DFT results

Compound, Symmetry, System, Method, Remark, Result, expt.
monoclinic CuAgMgSiSe2Te2, C2, -, PET-OMat-S (machine-learned potential), -, lowest Γ-point phonon frequency excluding acoustic modes (imaginary reported as negative) 37.54 cm^-1, -
cubic Ni3Se4, Fd-3m, +1.5% equibiaxial strain in (001), r2SCAN, -, ρ 6.587 g/cm3; avg. NN distance r_NN 2.332 angstrom; shortest bond length from Se to its first coordination sphere 2.307 angstrom; largest Se–ligand distance in the first coordination shell 2.421 angstrom; lattice strain perpendicular to the (001) planes -1.492 %, "unstrained Ni3Se4 (trüstedite, Fd-3m): density = 6.62 g/cm³ (calculated from X-ray cell)"
CsTiI3, P63/mmc, -, PBEsol, -, E_form -1.2 eV/atom, -
cubic CrFe3Te4, P-43m, -, LDA, doubtful, net magnetization 0.9 μ_B/atom, -
tetragonal RhPdIn2, P4/mmm, "ordered, space group P4/mmm, 33% unlike pairs", PBEsol+DMFT, -, long-time d-shell moment in the paramagnet (maximum over sites) 0.091 μB; largest equal-time local magnetic moment of any d shell 1.134 μB; m*/m_band 1.091, -
LaAlF6, Fm-3m, +2% uniaxial strain along [110], r2SCAN, -, calculated direct band gap 7.189 eV, -
cubic SnSi5N8, F-43m, -, GFN1-xTB (tight binding), -, harmonic average of the effective mass of holes over crystal directions 0.729 m_0; isotropic shear modulus μ (Hill approximation) 132.1 GPa; VRH Young's modulus 325.0 GPa; C11 351.6 GPa; C12 125.3 GPa, -
Cs2RbAgF6, Fm-3m, -, LDA, doubtful: the cell is unstable against strain in DFT, polycrystalline longitudinal sound velocity 3.496 km s⁻¹; transverse acoustic velocity v_T in polycrystalline form 1.366 km s⁻¹; θ_D from elastic constants 173.2 K, -
triclinic C30H36Br2N2O4, P-1, at 1 gigapascals, rVV10, doubtful: the cell isn't fully relaxed, atomic volume 9 A^3/atom, "C30H36Br2N2O4 (P-1) at ambient pressure: volume = 9.52 Å³/atom (153 K, diffraction)"
tetragonal LaBiS, P4/nmm, -, PET-MAD-S 1.6 (machine-learned potential), -, atomic volume 28 A^3/atom, -
monoclinic K5Br4I, C2/m, lattice fixed to that of Tl5Br4I, r2SCAN, doubtful, harmonic average of the effective mass of holes over crystal directions 1.780 m_0, -
Ni3N, P6322, -, PBEsol+DMFT, -, long-time d-shell moment in the paramagnet (maximum over sites) 0.078 μB; largest equal-time local magnetic moment of any d shell 1.071 μB; m*/m_band 1.519, -